Computed values

Tl₂NiPdCl₆ (space group Fm3̄m, #225) by r2SCAN+rVV10 -> average volume per atom 23 A^3/atom
BaYAgTe₃ (space group Cmcm, #63) by r2SCAN+rVV10 -> average volume per atom 32 A^3/atom; vs expt.: volume 31.42 Å³/atom (diffraction)
CaRhB (space group P6₃/mmc, #194) by r2SCAN -> average volume per atom 17 A^3/atom
BaAl2Te4 (space group Cccm) by r2SCAN+rVV10 -> average volume per atom 35 A^3/atom; vs expt.: BaAl2Te4 (P4/nbm): volume 34.77 Å³/atom (diffraction)
SrPdGe (space group Pnma, #62) by r2SCAN -> average volume per atom 22 A^3/atom
OsAsTe (space group P21/c), no spin by r2SCAN -> average volume per atom 20 A^3/atom
Sm3O4Br (space group Cmcm) by PBE -> average volume per atom 19 A^3/atom
iron antimonate (FeSbO₄) (space group P4̄2₁m, #113) by r2SCAN+U -> average volume per atom 11 A^3/atom
LuYTaVO₈ (space group I4̄, #82) by r2SCAN -> average volume per atom 12 A^3/atom
CsNaS (space group P6₃/mmc, #194) by r2SCAN -> average volume per atom 32 A^3/atom; vs expt.: CsNaS (P4/nmm): volume 30.43 Å³/atom (diffraction)
MnPdSb (space group P4/nmm, #129) by r2SCAN -> average volume per atom 19 A^3/atom; vs expt.: MnPdSb (F-43m): volume 20.16 Å³/atom (diffraction)
Pm2Ac3AsS3 (space group P3m1) by r2SCAN+rVV10 -> average volume per atom 29 A^3/atom